Computed values

| Formula | Symmetry | Case | Functional | Volume [A^3/atom] | observed |
|---|---|---|---|---|---|
| Ag5Al | P4/mmm, No. 123 | -0.75% [100] uniaxial strain | DFT (PBEsol) | 16.4 | - |
| Al5P3Se3 | Pmm2, No. 25 | - | DFT (PBEsol) | 22.2 | - |
| ZrNbPd2Ga2 | Pm, No. 6 | - | r2SCAN+D3(BJ) | 15.9 | - |
| Ag2Pd3Zn | P4/mmm, No. 123 | - | HSE06 hybrid DFT | 15.6 | - |
| NiIn4 | Pm-3m, No. 221 | - | r2SCAN meta-GGA | 24.4 | - |
| ramsdellite titanium dioxide | Pnma, No. 62 | ε_biax = +1.2% in the (100) plane | GFN1-xTB (tight binding) | 10.0 | unstrained TiO2 (Pnma): volume 11.43 Å³/atom (diffraction) |
| NbCdGa2 | P4/mmm, No. 123 | - | DFT-LDA | 16.1 | - |
| BiIn2ScTe6 | Cm, No. 8 | - | rVV10 | 33.4 | - |
| ZnGeS3 | R-3 | - | r2SCAN meta-GGA | 19.8 | - |
| GaAl2PAs2 | Immm | - | r2SCAN+SOC | 17.7 | - |
| PdPt2Sb2 | R-3m, No. 166 | - | r2SCAN meta-GGA | 19.9 | - |
| NbVO5 | Ama2, No. 40 | ε_biax = +1.2% in the (001) plane | r2SCAN meta-GGA | 20.3 | - |